First-principles data

cubic perovskite AlYO3; DFT-r2SCAN (remark: doubtful: it includes the strain energy of another functional's geometry); energy of formation -3.6 eV per atom [observed: AlYO3 (perovskite, Pnma): formation enthalpy -1813.4 kJ/mol (298 K)]
Ge2BiSbTe5 (P1), P1-type order, 56% pairs of dissimilar atoms; DFT-PBEsol; volume 31 Å³ per atom
YScInN3 (Imm2); GW (G0W0@PBE); calculated band gap 2.0 eV
OsMnVZr (F-43m); DFT-PBE; volume 15 Å³ per atom
ReSnS4 (P3m1), pressure: 1.5 GPa; rev-vdW-DF2; lattice constant a 3.507 Å; lattice constant c 11.15 Å; density 6.059 g/cm³; mean distance to the nearest neighbour 2.484 Å; shortest distance from Re to its first shell of neighbours 2.423 Å; longest distance from Re to its first shell of neighbours 2.427 Å
Al3PAs2 (P3m1); PET-MAD-S 1.6+D3(BJ) (machine-learned potential); energy of formation -0.6 eV per atom
LiMg7 (P-6m2), -1.5% biaxial strain parallel to (0001); MEAM (force field); volume 22 Å³ per atom
SnSi5C6 (Cm); GFN1-xTB (tight binding); mean electron mass 0.71 electron masses
LiAlO2 (P41212); DFT-PBE; mean electron mass 0.47 electron masses
In2Na2GeS6 (Cc), -1.6% strain applied along the [001] axis; DFT-PBEsol; longest distance from Ge to its first shell of neighbours 2.241 Å; mean transverse strain 0.413 %
ZrCaP2 (R-3m); BLYP; bulk modulus 75 GPa
AlB2-type YB2, +1% biaxial strain parallel to (0001); DFT-PBE; calculated band gap 0.0 eV [observed: unstrained YB2 (P6/mmm): band gap 0 eV (metallic, no gap)]
CuScS2 (P3m1), -2.4% [0001] uniaxial strain, lateral dimensions fixed; DFT-PBEsol; calculated smallest direct gap 1.483 eV [observed: unstrained CuScS2 (P3m1): smallest direct gap 2.3 eV (optical absorption)]
NbTiMoN3 (Amm2), -1.6% biaxial strain in the (001) plane; LAK; density of states within about 0.2 eV of the Fermi level 0.110 states/eV per atom
Sn4RuCo (P4/mmm); DFT-PBE; density of states within about 0.2 eV of the Fermi level 0.722 states/eV per atom
Al4HfZrC5 (R3m); RPBE (remark: doubtful: it includes the strain energy of another functional's geometry); energy of formation -0.4 eV per atom
In5N2Sb3 (R3m); DFT-PBEsol; density of states within about 0.2 eV of the Fermi level 0.220 states/eV per atom
Ni3CoSi8 (C2/m), +0.75% biaxial strain parallel to (010); DFT-PBE; density of states within about 0.4 eV of the Fermi level 0.226 states/eV per atom; energy relative to the unstrained cell 1.288 meV/atom; mean in-plane stress, positive in tension 2.048 GPa
SiC (P63/mmc); revPBE; density of states within about 0.2 eV of the Fermi level 0.116 states/eV per atom
HfV2TiSi8 (Cm); SevenNet-0 (machine-learned potential) (remark: doubtful: it relaxed to a cell whose proportions differ from the given one's by over 8%); bulk modulus 128 GPa
CdI2-type GeSe2, at the lattice parameters of SnSe2; rev-vdW-DF2 (remark: without LO-TO splitting); top optical phonon 243 cm⁻¹
SnGeSi4 (P-1), -1.5% uniaxial strain along [010]; DFT-PBEsol; lattice constant a 6.902 Å; lattice constant b 6.806 Å; lattice constant c 6.940 Å; density 3.767 g/cm³; mean distance to the nearest neighbour 2.384 Å; shortest distance from Ge to its first shell of neighbours 2.382 Å
NbTaTiC3 (P-3m1), P-3m1-type order, 33% pairs of dissimilar atoms; SevenNet-l3i5 (machine-learned potential); volume 11 Å³ per atom
cubic diamond (C); DFT (LDA) (remark: without LO-TO splitting); top optical phonon 1334 cm⁻¹ [observed: highest zone-centre phonon 1331 cm⁻¹ (diamond, Raman)]
CdZn7S6Te2 (P3m1); Stillinger-Weber (force field); bulk modulus 100 GPa
TaTiC (R3m); DFT-PBEsol; energy of formation -0.6 eV per atom
ordered CsSnCl1.5Br1.5 (P4mm), +1.6% biaxial strain parallel to (110); DFT-PBEsol; mean electron mass 0.38 electron masses
HgCo3Er3 (Cmcm); DFT-PBE; energy of formation -0.3 eV per atom
h-BN, +1.2% strain applied along the [1-100] axis; r2SCAN+rVV10; energy relative to the unstrained cell 3.329 meV/atom; uniaxial stress, positive in tension 10.34 GPa
GeSb2SeTe3, 2D sheet, uniaxial ε = +1% along the shortest lattice translation; PBE0@PBE (remark: doubtful); ionization potential 6.4 eV
ordered Hf0.5Zr0.5SiO4 (I-4m2), +2.4% strain applied along the [100] axis; DFT-PBE; lattice constant c 5.978 Å; density 5.576 g/cm³; mean distance to the nearest neighbour 1.726 Å; shortest distance from Zr to its first shell of neighbours 2.146 Å; longest distance from Zr to its first shell of neighbours 2.284 Å; mean transverse strain -0.380 %
Nb4SbAsBi2 (Pc); PET-OMat-S (machine-learned potential) (remark: without LO-TO splitting); top optical phonon 247 cm⁻¹